r2SCAN run on double perovskite strontium yttrium tantalate finished: bulk elastic modulus = 150 GPa
r2SCAN+rVV10 run on La3TaO7(110) (Cmcm) on top of KTbS2(0001) (R-3m) finished: work per unit area to separate the interface into two free surfaces = 1.71 J/m², shortest nearest-neighbor distance across the interface = 2.56 Å, interfacial dipole = 2.55 eV
HSE06 with spin–orbit coupling run on junction between Ga0.5Al0.5N and Ga0.125Al0.875N, pseudomorphic on AlN(0001) finished: conduction band lineup (Ga0.125Al0.875N measured from Ga0.5Al0.5N) = 0.554 eV, calculated band gap E_g of Ga0.5Al0.5N = 4.37 eV, calculated band gap E_g of Ga0.125Al0.875N = 5.33 eV
r2SCAN+rVV10 run on HfO2(010) (Pbca) on top of Ga2O3(01-12) (R-3c) finished: work per unit area to separate the interface into two free surfaces = 3.10 J/m², shortest nearest-neighbor distance across the interface = 1.82 Å, interfacial dipole = 0.913 eV
r2SCAN+rVV10 run on Ti5Si4(101) (P41212) on top of Cu(111) (Fm-3m) finished: work per unit area to separate the interface into two free surfaces = 3.10 J/m², shortest nearest-neighbor distance across the interface = 2.21 Å, contact potential difference V_CPD = -0.472 eV
r2SCAN run on scandium oxide (Sc2O3) [R-3c] finished: volume per atom = 11.7 Å³/atom; vs expt.: Sc2O3 (Ia-3): volume 11.89 Å³/atom (296 K, diffraction)
r2SCAN+rVV10 with HSE06 band edges run on I4/mcm Ba3SiO5(001) on Pm-3m LaAlO3(100), fit 2 finished: valence band lineup (Ba3SiO5 measured from LaAlO3) = 0.390 eV, conduction band lineup (Ba3SiO5 measured from LaAlO3) = 0.461 eV
r2SCAN+rVV10 run on SrSn(010) (Cmcm) on top of Au(111) (Fm-3m), fit 2 finished: work per unit area to separate the interface into two free surfaces = 1.55 J/m², shortest nearest-neighbor distance across the interface = 2.82 Å, contact potential difference V_CPD = -3.09 eV